crystal & space group & case & theory & bulk modulus [GPa] & expt. \\
\hline
Li₃Hg intermetallic & Pm3̄m, #221 & lattice fixed to that of Ag₃Hg & PBEsol & 24 & - \\
B1 PbS & - & - & SevenNet-l3i5 (machine-learned potential) & 53 & bulk modulus 59.3 GPa (galena) \\
Li₂MgPb intermetallic & Fm3̄m, #225 & lattice fixed to that of Li₂CdPb & LDA & 40 & - \\
Pd₂Ni₂GeSi₃ & Pm, #6 & - & MACE-MPA-0 (machine-learned potential) & 149 & - \\
rock-salt HfN & - & - & PBE & 265 & bulk modulus 260 GPa \\
In₂PAs & P3m1, #156 & - & PET-OMat-S+D3(BJ) (machine-learned potential) & 58 & - \\
CaSb₂O₆ & Fm3̄m, #225 & - & SevenNet-0 (machine-learned potential) & 163 & - \\
BaTiS3 & R3m & - & SCAN & 69 & BaTiS3 (P63/mmc): bulk modulus 55.4 GPa (powder, synchrotron XRD in a diamond anvil cell) \\
YScAlN3 & Pm & - & MACE-MPA-0 (machine-learned potential) & 156 & - \\
WReSe₃Te & P3m1, #156 & - & rev-vdW-DF2 & 44 & - \\
Cd₄Se₃Te & Pmm2, #25 & - & LDA & 53 & - \\
Hf₂CoNi₃Si₄ (hafnium cobalt nickel silicide) & C222, #21 & - & SevenNet-l3i5 (machine-learned potential) & 199 & - \\
TiWC2 & P4/mmm & - & PBE & 317 & - \\
Pt & - & - & EAM (force field) & 281 & bulk modulus 274.1 GPa (single crystal, 300 K, inelastic X-ray scattering) \\
In₂GaP₃ (indium gallium phosphide) & P3m1, #156 & - & PBE & 63 & - \\
Zn₂C (zinc carbide) & Fm3̄m, #225 & - & PBEsol & 151 & - \\